Computed values

ordered In₀.₂₅Al₀.₇₅N in No. 156 / PBEsol / cell parameter a: 3.207 Å / lattice parameter c: 10.46 Å / mass density: 4.488 g/cm3 / mean nearest-neighbor separation: 1.914 Å / shortest center-to-vertex distance in the N coordination polyhedron: 1.873 Å / maximum first-shell bond length around nitrogen: 2.184 Å
Ca₃Fe₂W₂O₁₂ in No. 6 / PBE+U / cell parameter a: 5.501 Å / b: 5.527 Å / lattice parameter c: 7.735 Å / conventional-cell β: 90.10 °
GeSb₂SeTe₃ in No. 160, -2.25% uniaxial strain along [11-20] / rev-vdW-DF2 / cell parameter a: 4.220 Å / lattice parameter c: 40.80 Å / mass density: 6.252 g/cm3 / mean nearest-neighbor separation: 2.920 Å / shortest center-to-vertex distance in the Se coordination polyhedron: 2.849 Å / maximum first-shell bond length around selenium: 3.128 Å
Mn₂Fe₃ in No. 69, -2.4% biaxial strain in the (001) plane / PBEsol / cell parameter a: 2.693 Å / b: 3.807 Å / lattice parameter c: 20.19 Å / mass density: 8.904 g/cm3 / mean nearest-neighbor separation: 2.331 Å / shortest center-to-vertex distance in the Fe coordination polyhedron: 2.331 Å
Sr₂PbZrO₆ in No. 225, at 5 GPa / r2SCAN / cell parameter a: 8.289 Å / mass density: 6.643 g/cm3 / mean nearest-neighbor separation: 2.226 Å / shortest center-to-vertex distance in the Pb coordination polyhedron: 2.102 Å / maximum first-shell bond length around lead: 2.102 Å / volume change: -3.069 %
In4SiGe3O14 in R-3m, -2% uniaxial strain along [1-100] / PBE / cell parameter a: 6.865 Å / lattice parameter c: 16.91 Å / mass density: 6.619 g/cm3 / mean nearest-neighbor separation: 1.928 Å / shortest center-to-vertex distance in the Ge coordination polyhedron: 1.886 Å / maximum first-shell bond length around germanium: 1.936 Å
PbSrSn₂O₆ in No. 99 / PBE / cell parameter a: 4.116 Å / lattice parameter c: 8.291 Å / mass density: 7.427 g/cm3 / mean nearest-neighbor separation: 2.180 Å
β-trigermanium tetranitride / PBEsol / cell parameter a: 8.094 Å / lattice parameter c: 3.098 Å / mass density: 5.176 g/cm3 / mean nearest-neighbor separation: 1.846 Å / shortest center-to-vertex distance in the Ge coordination polyhedron: 1.843 Å / maximum first-shell bond length around germanium: 1.859 Å; vs measured: a = 8.032 Å (powder diffraction); Ge3N4 (phase not stated): density 5.2 g/cm³
BaSnN₃ in No. 221, at 3 GPa / PBE / cell parameter a: 4.257 Å / mass density: 6.418 g/cm3 / mean nearest-neighbor separation: 2.305 Å / shortest center-to-vertex distance in the N coordination polyhedron: 2.128 Å / maximum first-shell bond length around nitrogen: 2.128 Å / volume change: -2.636 %
Li₂CuClBr₂ in No. 156 / PBE+D3(BJ) / cell parameter a: 3.745 Å / lattice parameter c: 8.995 Å / mass density: 4.144 g/cm3 / mean nearest-neighbor separation: 2.592 Å
ScCu₂InO₄ in No. 164, -1.5% biaxial strain in the (0001) plane / r2SCAN / cell parameter a: 3.217 Å / lattice parameter c: 11.60 Å / mass density: 5.603 g/cm3 / mean nearest-neighbor separation: 1.909 Å / shortest center-to-vertex distance in the Cu coordination polyhedron: 1.827 Å / maximum first-shell bond length around copper: 1.841 Å
HfZr₂Nb₂N₅ in No. 160, +1.6% biaxial strain in the (0001) plane / r2SCAN / cell parameter a: 3.237 Å / lattice parameter c: 38.33 Å / mass density: 8.834 g/cm3 / mean nearest-neighbor separation: 2.247 Å / shortest center-to-vertex distance in the N coordination polyhedron: 2.219 Å / maximum first-shell bond length around nitrogen: 2.332 Å
CoCuSi₂ in No. 26 / PBEsol / cell parameter a: 3.323 Å / b: 5.656 Å / lattice parameter c: 5.185 Å / mass density: 6.088 g/cm3 / mean nearest-neighbor separation: 2.278 Å / shortest center-to-vertex distance in the Co coordination polyhedron: 2.241 Å
SnPbSi2Ge4 in I-4 / r2SCAN / cell parameter a: 5.882 Å / lattice parameter c: 11.64 Å / mass density: 5.547 g/cm3 / mean nearest-neighbor separation: 2.477 Å / shortest center-to-vertex distance in the Si coordination polyhedron: 2.408 Å / maximum first-shell bond length around silicon: 2.417 Å
Gd₂Co₁₅Ga₂ in No. 166 / PBE+U / cell parameter a: 8.391 Å / lattice parameter c: 12.23 Å
ordered Zr₀.₅Ti₀.₅TaIr₂Si₂ in No. 6, -1% biaxial strain in the (001) plane / PBE / cell parameter a: 6.358 Å / b: 3.830 Å / lattice parameter c: 7.394 Å / mass density: 12.75 g/cm3 / mean nearest-neighbor separation: 2.507 Å / shortest center-to-vertex distance in the Ti coordination polyhedron: 2.671 Å
RuNbO₄ in No. 65, -0.8% uniaxial strain along [100] / PBE / cell parameter a: 6.644 Å / b: 6.727 Å / lattice parameter c: 3.065 Å / mass density: 6.255 g/cm3 / mean nearest-neighbor separation: 2.010 Å / shortest center-to-vertex distance in the O coordination polyhedron: 1.999 Å
MoSTe in R3m / PBE+D3(BJ) / cell parameter a: 3.324 Å / lattice parameter c: 18.94 Å / mass density: 7.026 g/cm3 / mean nearest-neighbor separation: 2.515 Å / shortest center-to-vertex distance in the S coordination polyhedron: 2.416 Å / maximum first-shell bond length around sulfur: 2.416 Å
DyCr₄Al₈ in No. 139 / PBE / cell parameter a: 8.928 Å / lattice parameter c: 5.052 Å; vs measured: a = 8.87 Å (CeMn4Al8 type)
NbSeTe in P-6m2, P-6m2 order with 30% unlike pairs / PBE+D3(BJ) / cell parameter a: 3.486 Å / lattice parameter c: 26.21 Å / mass density: 7.212 g/cm3 / mean nearest-neighbor separation: 2.689 Å
In2Cu3Sn2 in C2/m / PBE / cell parameter a: 5.679 Å / b: 3.427 Å / lattice parameter c: 14.64 Å / mass density: 7.729 g/cm3 / mean nearest-neighbor separation: 2.747 Å / conventional-cell β: 97.24 °
LiNb₂AgO₆ in No. 155, +1% uniaxial strain along [0001] / PBEsol / cell parameter a: 5.317 Å / lattice parameter c: 13.93 Å / mass density: 5.796 g/cm3 / mean nearest-neighbor separation: 2.023 Å / shortest center-to-vertex distance in the Nb coordination polyhedron: 1.982 Å / maximum first-shell bond length around niobium: 1.998 Å
GeZr2O6 in C2, +1% uniaxial strain along [001] / PBE / cell parameter a: 9.946 Å / b: 6.052 Å / lattice parameter c: 6.472 Å / mass density: 2.994 g/cm3 / mean nearest-neighbor separation: 1.853 Å / shortest center-to-vertex distance in the O coordination polyhedron: 1.774 Å
lithium manganese arsenate (LiMnAsO₄) in No. 82, -1.6% uniaxial strain along [001] / PBE / cell parameter a: 5.013 Å / lattice parameter c: 7.824 Å / mass density: 3.391 g/cm3 / mean nearest-neighbor separation: 1.819 Å / shortest center-to-vertex distance in the O coordination polyhedron: 1.727 Å / maximum first-shell bond length around oxygen: 1.727 Å